Computed values

1. monoclinic ordered InP0.2As0.4Sb0.4 in C2/m, +2.25% shear strain between [001] and [010]: r2SCAN meta-GGA calculated bandgap 0.00 eV
2. α-PbO2-type GeO2 in Pbcn, -0.75% biaxial strain in the (001) plane: HSEsol calculated bandgap 4.02 eV [experiment: unstrained GeO2 (rutile, P42/mnm): band gap = 4.6 eV (single crystal, spectroscopic ellipsometry)]
3. tetragonal Al2GaZnAg in I4mm: DFT-LDA calculated bandgap 0.00 eV
4. trigonal Ca3N2 in P-3m1: PBE0 calculated bandgap 3.51 eV [experiment: Ca3N2 (α, anti-bixbyite, Ia-3): band gap = 1.55 eV]
5. Ga7AlP8 in R3m: HSE06 hybrid DFT calculated bandgap 2.24 eV
6. monoclinic Bi2AuAgO4 in C2/m: HSE06 hybrid DFT calculated bandgap 2.34 eV
7. cubic Zn2AuTi in F-43m: HSE06 hybrid DFT calculated bandgap 0.00 eV
8. orthorhombic HfCu2BaS4 in I222, +2.4% uniaxial strain along [100]: AK13 calculated bandgap 1.81 eV
9. tetragonal Zn2Ba2AsSbF2 in P4mm, -0.5% uniaxial strain along [100]: HSE06 hybrid DFT calculated bandgap 0.56 eV
10. orthorhombic Hg2MgSe3 in Cmc21: HSE06 hybrid DFT calculated bandgap 1.10 eV
11. SrCO3 in R3m, -0.75% uniaxial strain along [0001]: BEEF-vdW calculated bandgap 4.58 eV
12. tetragonal NiRu2Y3 in P4/mmm, +2% biaxial strain in the (110) plane, other dimensions held: DFT-LDA calculated bandgap 0.00 eV
13. Li3NbO4 in I4/mmm, at 1.5 GPa: HSE06 hybrid DFT calculated bandgap 2.59 eV
14. rhombohedral ordered K0.5Na0.5BaBr3 in R3, +1.5% biaxial strain in the (0001) plane: evGW@r²SCAN calculated bandgap 7.50 eV
15. monoclinic TiSrF5 in C2/c, at 6 GPa: r2SCAN meta-GGA calculated bandgap 1.06 eV
16. Ga4N3Sb in P3m1, on the lattice of Ga4N3As: DFT (PBEsol) calculated bandgap 0.00 eV